DFT-PBEsol predicts that Sn3Se2Te (P-3m1) (+1.5% biaxial strain in the (0001) plane) has a volume of 28.0 Å³/atom. GFN1-xTB (tight binding) predicts that 1T-NbSe2 (P-3m1) has a volume of 17.3 Å³/atom. When NbSe2 (P-6m2) is measured, the volume is 21.56 Å³/atom (diffraction). r2SCAN+rVV10 predicts that MoCu5 (R-3c) (+3% (0001) biaxial strain) has a volume of 12.6 Å³/atom. PET-OMAD-S (machine-learned potential) gives LuIn3 (Pm-3m) a volume of 23.2 Å³/atom. Measurements on it find a volume of 23.59 Å³/atom (diffraction). PET-OMat-S+D3(BJ) (machine-learned potential) predicts that Al3Ga3WO12 (R3) (at p = 6 GPa) has a volume of 9.5 Å³/atom. GFN1-xTB (tight binding) predicts that 4H-carborundum (at p = 8 GPa) has a volume of 10.9 Å³/atom. When SiC (51-layer polytype, R3m) at ambient pressure is measured, the volume is 10.34 Å³/atom (diffraction). DFT-PBE gives Ni3Zn3Sn2 (Pmm2) (under uniaxial strain of -1% in the [001] direction) a volume of 15.1 Å³/atom. PET-OMAD-S (machine-learned potential) predicts that CsSnClIBr (P4/mmm) has a volume of 39.1 Å³/atom. DFT (LDA) predicts that CoGe (Pm-3m) has a volume of 11.6 Å³/atom. DFT-PBE gives CuO (copper monoxide) (P4_2/mmc) (+0.75% (001) biaxial strain) a volume of 11.4 Å³/atom. Experimentally, unstrained CuO (C2/c) has a volume of 10.13 Å³/atom (diffraction). PET-OMat-S (machine-learned potential) predicts that half-Heusler TaFeSb (-0.5% (001) biaxial strain) has a volume of 17.5 Å³/atom. DFT-PBE predicts that Ta2NbN3 (Cm) (-2.4% biaxial strain in the (001) plane) has a volume of 10.6 Å³/atom. CHGNet 0.3.0 (machine-learned potential) predicts that KRuSn2O6 (P4/mmm) has a volume of 13.3 Å³/atom. DFT (LDA) predicts that WMoO5 (Amm2) (+2.4% biaxial strain in the (001) plane) has a volume of 13.3 Å³/atom. PET-OMat-S (machine-learned potential) predicts that CaPbTi2O6 (P4/mmm) has a volume of 12.1 Å³/atom. PBE+D3(BJ) predicts that Sn4S5Se3 (Cm) has a volume of 23.7 Å³/atom.